First-principles data

crystal & space group & system & theory & result & measured \\
\hline
TlAl3(BO3)4 & R32 & temperature: 300 & r²SCAN & phonon thermal conductivity along the c axis at 300 K from r2SCAN Boltzmann transport calculations 9.85 W/m·K & - \\
Ir1 Li1 S2 & P-3m1 & temperature: 300 & r²SCAN & largest principal value of the r2SCAN BTE lattice thermal conductivity tensor at 300 K 18.87 W/m·K; minimum over directions of the r2SCAN lattice thermal conductivity (LTC) at 300 K 1.84 W/m·K; lattice thermal conductivity anisotropy κ$_{max}$/κ$_{min}$ at 300 K (r2SCAN) 10.2; direction-averaged phonon thermal conductivity of the isotopically pure crystal at 300 K from the Boltzmann transport equation with r2SCAN 13.31 W/m·K; mode-averaged phonon linewidth normalized by frequency at 300 K with the r2SCAN meta-GGA 2.1 %; r2SCAN BTE coherent share of κ$_{lat}$ at 300 K 1 % & - \\
Be1 F1 H1 O1 & Pna2$_1$ & gap: G0W0 & the Bethe-Salpeter equation (on r2SCAN's bands, from G0W0's gap) & theoretical energy of the lowest optically active exciton (with E$_g$ from G0W0) 9.68 eV & - \\
LiAl(TeO3)2 & P3m1 & - & GGA-PBEsol & volume per atom 13 Å3/atom & - \\
NaCu2Se2 & P42/m & wavelength: 633, thickness: 10 & r2SCAN, for the best-conducting or the mean polarisation & E$_{pl}$ of the lowest plasmon mode (best-conducting or average polarization) 15.46 eV & - \\
B2 Eu1 Na1 Pt6 & P6/mmm & - & r²SCAN & D$_{calc}$ 14.73 g cm⁻³; energy relative to competing phases 10 meV/atom; cohesive energy of the solid 5.63 eV per atom; density of states at the Fermi level 0.56 per eV per atom & - \\
stishovite (SiO2) & P42/mnm & - & r2SCAN, of the electrons alone, at long wavelengths & refractive index n 1.805; Δn 0.046 & refractive index 1.799 (stishovite, at 589 nm, single value), size of the birefringence 0.027 (stishovite, at 589 nm) \\
Ca2 Mg1 P2 & Pnma & - & r2SCAN+rVV10 & volume per atom 23 Å3/atom & - \\
HfMoP & P-62m & - & r2SCAN, for the best-conducting or the mean polarisation & E$_{pl}$ of the lowest plasmon mode (best-conducting or average polarization) 21.85 eV & - \\
Ba2 Ce1 O6 Pt1 & Fm-3m & - & r²SCAN & D$_{calc}$ 7.81 g cm⁻³; energy relative to competing phases -56 meV/atom; cohesive energy of the solid 5.72 eV per atom & - \\
bismuth tantalate & P2/c & - & HSE & theoretical smallest valence-to-conduction band separation at the same k-point 3.98 eV & BiTaO4 (P-1): band gap 2.77 eV (powder, UV-visible diffuse reflectance) \\
Y2TlGe2 & P4/mbm & - & r2SCAN, for the best-conducting or the mean polarisation & E$_{pl}$ of the lowest plasmon mode (best-conducting or average polarization) 14.40 eV & - \\
Li2ZnGeSe4 & Pc & - & r2SCAN+rVV10 & magnetization M 0.0 Bohr magnetons per atom & - \\
Cl3 K2 Tl1 & P4/mmm & - & a learned potential, harmonic, on a structure that the potential relaxed and DFT didn't & lowest Γ-point optical phonon frequency from a machine-learned potential (negative if imaginary) 23 1/cm; MLIP highest zone-center phonon frequency without the non-analytical correction 196 1/cm; lowest vibrational wavenumber among modes that double the unit cell (machine-learned force field, negative when imaginary) 9 1/cm; largest imaginary phonon frequency from a machine-learning potential (given as negative, 0 if none) 0 1/cm; highest phonon frequency from a machine-learned interatomic potential 207 1/cm; average phonon frequency from a machine-learning interatomic potential 105 1/cm & - \\
As2 Cu1 Pd1 Sr1 & I-4m2 & - & r²SCAN & volume per atom 19 Å3/atom & - \\
Be2 Cu1 Ru1 & P4/mmm & - & r²SCAN & energy relative to competing phases 23 meV/atom; density of states at the Fermi level 0.29 per eV per atom & - \\
Au3 H9 K1 Na2 & I4/mmm & - & r²SCAN & D$_{calc}$ 6.11 g cm⁻³; energy relative to competing phases 42 meV/atom; cohesive energy of the solid 2.45 eV per atom & - \\
Ag1 Cs3 O1 & P6$_3$/mmc & - & r2SCAN+rVV10 & D$_{calc}$ 4.58 g cm⁻³; energy relative to competing phases 32 meV/atom; cohesive energy of the solid 2.37 eV per atom & - \\
indium fluoride & R-3c & - & r²SCAN & enthalpy of formation -2.8 eV per atom & formation enthalpy -1189.9 kJ/mol (298 K) \\
Cs3 S4 V1 & I-43m & - & r2SCAN+rVV10 & D$_{calc}$ 3.45 g cm⁻³; energy relative to competing phases 82 meV/atom; cohesive energy of the solid 3.82 eV per atom & - \\
LaB2N2 & Cmmm & - & r²SCAN & enthalpy of formation -1.2 eV per atom & - \\
Ba1 Pb1 Sn4 & P6/mmm & - & r2SCAN, for the best-conducting or the mean polarisation & E$_{pl}$ of the lowest plasmon mode (best-conducting or average polarization) 11.77 eV & - \\
Be4 Ni5 Si3 & R-3m & - & phonons alone in r2SCAN, at 300 K & mean free path of conduction electrons at 300 K with the r2SCAN meta-GGA 22.3 nm & - \\
Pb3Te2I2 & C2/m & - & r2SCAN+rVV10 & magnetization M 0.0 Bohr magnetons per atom & - \\